Within DD-RSH-CAM, a neutral fluorine vacancy (V_F) (site 1 of 3) in Rb3RhF6 (rubidium rhodium fluoride) (P-1) (30-atom cell) is found to have a calculated width of the largest electronic gap close to EF of 7.617 eV, a calculated energy of the lowest unoccupied state relative to the highest occupied state of 7.617 eV, a net spin magnetisation per cell of 1 Bohr magnetons and a maximum spin magnetic moment on a single atom of 0.718 Bohr magnetons.
The (001) surface of NbNiSi (niobium nickel silicide) (Pnma) (10.5 Å film) was studied in vdW-DF-cx, where its work function φ equals 3.98 eV.
Within PBEsol, lautite (CuAsS) (Pnma) is found to have a formation energy per atom of -0.18 eV atom⁻¹. When CuAsS (Pnma) is measured, the formation enthalpy is -64.11 kJ/mol (298 K, EMF with Cu+ solid electrolyte).
An aluminum atom occupying a germanium lattice site (Al_Ge) in SrLaAuGe (strontium lanthanum gold germanide) (F-43m) (1 in 8) was studied in SG4, where its D(E) averaged from about 0.4 eV below to about 0.4 eV above EF equals 0.373 states/eV per atom.
Within r2SCAN, the (100) surface of intermetallic Nb4W5 (I4/mmm) (9.6 Å film) is found to have a calculated band gap Eg of 0.00 eV.
Within r²SCAN+rVV10, a neutral chlorine vacancy (V_Cl) (site 4 of 6) in molybdenum nitride trichloride (MoNCl3) (P-1) (40-atom cell, from the pure elements) is found to have an E_form of 1.92 eV.
A rhodium atom occupying a vanadium lattice site (Rh_V) (site 2 of 3) in Ba2V3O9 (barium vanadium oxide) (P21) (1 in 6) was studied in r²SCAN+D3(BJ)-ATM, where its calculated energy of the lowest unoccupied state relative to the highest occupied state equals 0.735 eV.
The (11-20) surface of CdZn2S2Se (R3m) (9.8 Å film) was studied in MVS, where its calculated direct gap Eg,dir equals 2.818 eV.
Within PBEsol, Ca4CuNi3Si8 (calcium copper nickel silicide) (C2/m) is found to have a mass per unit volume of 3.798 g/cc, an avg. NN distance rNN of 2.480 Å, an a of 22.18 Å, a unit-cell edge length b of 3.857 Å, a cell parameter along the c axis of 6.694 Å and a β (conventional cell) of 107.5 degrees.
Within r2SCAN, Pb2Sb2O4ICl (Amm2) is found to have a bulk modulus B0 of 41 GPa.
Within PBEsol, the (110) surface of intermetallic Ti2FePt (P4/mmm) (4.0 Å film) is found to have a surface energy per unit area of 2.21 J/m2.
barium chromate (BaCrO4) (I41/amd) was studied in PET-OMAD-S (machine-learned potential), where its softest optical mode frequency at q = 0 (negative if unstable) equals 47.66 cm⁻¹.
Within r2SCAN, P substituting for As (site 2 of 3) in Sr2MnCu3As4 (P-4m2) (1 in 16) (remark: not the ground state) is found to have an energy of substitution of 0.00 eV.
Within HSE06, the (100) surface of intermetallic Hf8Sn (I4/mmm) (4.7 Å film) (remark: doubtful) is found to have a D(E) averaged from about 0.2 eV below to about 0.2 eV above EF of 0.710 states/eV per atom.
Within r2SCAN, RhZnSb (F-43m) is found to have a formation energy per atom of -0.36 eV atom⁻¹.
K2PbW2O8 (potassium lead tungsten oxide) (R-3m) was studied in evGW@r²SCAN, where its calculated band gap Eg equals 6.22 eV.
Within BEEF-vdW, a manganese atom occupying a copper lattice site (Mn_Cu) in intermetallic Ru3CuAl6 (C2) (1 in 4) (remark: doubtful: it includes the strain energy of another functional's geometry) is found to have an energy of substitution of -0.42 eV.
An arsenic atom occupying an oxygen lattice site (As_O) (site 4 of 5) in Bi2Se3O10 (C2/c) (1 in 20) was studied in HSE06, where its calculated width of the largest electronic gap close to EF equals 1.778 eV, its calculated energy of the lowest unoccupied state relative to the highest occupied state equals 1.778 eV and its net spin magnetisation per cell equals 1 Bohr magnetons.
The (110) surface of intermetallic Ba2ZnIn (Fm-3m) (11.6 Å film) was studied in r2SCAN, where its work function φ equals 2.57 eV.
A neutral indium vacancy (V_In) in Rh2NiInC (rhodium nickel indium carbide) (P4/mmm) (30-atom cell, from the pure elements) was studied in r2SCAN, where its E_form equals 1.68 eV.
Within PBEsol, the (010) surface of thallium fluoride (TlF) (Pmmn) (4.4 Å film) is found to have a surface energy per unit area of 0.18 J/m2.
Within r2SCAN, Pb3S2Se (P21/m) is found to have a volume per atom of 27.7 A^3/atom.
wurtzite magnesium telluride (P63mc) was studied in M08-HX, where its calculated width of the largest electronic gap close to EF equals 5.433 eV and its calculated energy of the lowest unoccupied state relative to the highest occupied state equals 5.433 eV. In experiments on it, the band gap is 3.49 eV (β, wurtzite, direct).
Within TASK, the (100) surface of HfAgGe2 (P4/nmm) (5.8 Å film) is found to have a D(E) averaged from about 0.2 eV below to about 0.2 eV above EF of 0.526 states/eV per atom.
The (100) surface of intermetallic CoNi2Zn (I4/mmm) (5.3 Å film) was studied in LDA, where its work function φ equals 4.77 eV.
Within PET-OMat-S (machine-learned potential), Ta7NbC4 (P3m1) is found to have a formation energy per atom of -0.62 eV atom⁻¹.
The (110) surface of Rb2LiAlH6 (rubidium lithium aluminum hydride) (Fm-3m) (8.4 Å film) was studied in TM, where its calculated band gap Eg equals 2.19 eV.
A sheet of gold(I) iodide (AuI) (C2/m) (2 layers) was studied in HSE06+D3(BJ), where its calculated direct gap Eg,dir equals 2.490 eV and its direction-averaged hole mass mh (harmonic mean) equals 0.282 m₀.
Neutral germanium on the iridium site (Ge_Ir) (site 2 of 3) in Ca2Ir4ZnGe3 (calcium iridium zinc germanide) (P-4m2) (30-atom cell) was studied in r2SCAN, where its average outward displacement of the defect's nearest neighbors equals 0.075 Å and its displacement d_max of the most displaced host atom equals 0.076 Å.
The (110) surface of intermetallic Ni5CuAl4 (P4/mmm) (8.1 Å film) was studied in HSE06 (remark: doubtful), where its D(E) averaged from about 0.2 eV below to about 0.2 eV above EF equals 0.345 states/eV per atom.
Within MACE-MPA-0 (machine-learned potential), intermetallic NiPdAl2 (P21) is found to have an energy of mixing ΔE_mix (reference states: PdAl and NiAl, both in space group P213) of 31.23 meV atom⁻¹.
Within PBEsol, a titanium atom occupying an yttrium lattice site (Ti_Y) in Y2ScAlN4 (yttrium scandium aluminum nitride) (C2/m) (1 in 8) is found to have an energy of substitution of -0.33 eV.